DFT results

[PBEsol] Y4RuCu3 (space group P4/mmm, #123): bulk resistivity at room temperature = 21.5 μΩ-cm
[DSH] GaPO4 (space group I-4, #82), under uniaxial strain of +1.5% in the [110] direction: calculated band gap E_g = 9.87 eV; vs experimental value: unstrained GaPO4 (P3121): band gap = 7.1 eV